First-principles data

Q: What does PET-OMAD-S (machine-learned potential) give for ZrTi₂CN₂ (I4/mmm, no. 139)?
A: The volume is 10.5 Å³/atom.

Q: What does PBEsol give for the W(Nb)⁰ defect in Nb₂W₂AsP₃ (Fmm2, no. 42) (simulation box of 24 atoms)?
A: The density of states within about 0.4 eV of the Fermi level is 0.413 states/eV per atom.

Q: What does PBEsol give for the indium gallium aluminum nitride In₂GaAlN₄ (I4̄, no. 82)?
A: The lattice constant a is 4.732 Å and the lattice constant c is 9.280 Å.

Task: estimate the PBE+D3(BJ) result for a two-dimensional (2D) nanosheet of In₂TeSe (R3m, no. 160) (N = 3 layers).
Answer: hole mass (harmonic mean over directions) 1.085 m_e

Q: What does r2SCAN give for the copper phosphide CuP₂ (P2₁/c, no. 14)?
A: The theoretical widest gap near the Fermi level is 0.940 eV and the theoretical gap between filled and empty levels is 0.940 eV.
In experiments on it, the band gap is 1.55 eV (optical absorption edge at room temperature).

Q: What does PBE give for the (11-20) surface of GeSi3C3Sn (P3m1) (3.4 Å film)?
A: The surface energy is 0.57 J/m2.

Q: What does MACE-MPA-0 (machine-learned potential) give for GaIn₅Sb₂As₄ (Pm, no. 6)?
A: The transverse speed of sound in a polycrystal is 1.913 km/s and the elastic Debye temperature is 203.5 K.

Q: What does r2SCAN give for the P(As)⁰ defect (site 4 of 5) in In₆PAs₅ (Cm, no. 8) (36-site supercell, all Δμ = 0 relative to the elemental phases)?
A: The formation energy is 0.06 eV.

Task: estimate the PBEsol result for a (112̄0)-oriented surface of wurtzite ZnSe (4.0 Å thin film).
Answer: ionization energy 6.01 eV
In the lab, ZnSe (F-43m) shows an ionisation energy of 6.76 eV.

Q: What does r2SCAN give for a two-dimensional (2D) nanosheet of tin niobium vanadium sulfide SnNbVS₆ (Cm, no. 8) (N = 2 layers)?
A: The density of states within about 0.2 eV of the Fermi level is 0.254 states/eV per atom, the spin polarisation near the Fermi level is 29.34 % and the largest spin moment on one atom is 1.273 μB.

Task: estimate the PBE result for a (111)-oriented surface of fcc Cu (4.1 Å thin film).
Answer: density of states within about 0.2 eV of the Fermi level 0.349 states/eV per atom

Q: What does PBEsol give for Pd₆GeSi₂ (P31m, no. 157)?
A: The density of states within about 0.4 eV of the Fermi level is 0.216 states/eV per atom.

Q: What does PBE give for the Va(Al)⁰ defect (site 1 of 2) in magnesium aluminum boride MgAl₃B₈ (Pmmm, no. 47) (48-site supercell, all Δμ = 0 relative to the elemental phases) (remark: doubtful: it includes the strain energy of another functional's geometry)?
A: The formation energy is 0.65 eV.

Q: What does PBEsol give for a (001) thin film of tungsten molybdenum silicide WMo₂Si₆ (~10 Å slab cut parallel to {100} of the tetragonal parent structure, with Ta occupying the outermost Mo sites)?
A: The mean distance to the nearest neighbour is 2.589 Å, the height between the outermost atoms is 8.022 Å and the distance from a replaced site to the nearest atom of the rest of the film is 2.617 Å.

Q: What does PW91 give for a (001)-oriented surface of cobalt nickel silicide CoNiSi₂ (P2₁, no. 4) (13.3 Å thin film)?
A: The work function is 4.63 eV.

Task: estimate the HSE06 result for SnGe2Se3 (P3m1) (remark: doubtful: the gap is so narrow that the bands may be crossed or inverted).
Answer: theoretical smallest direct gap 0.052 eV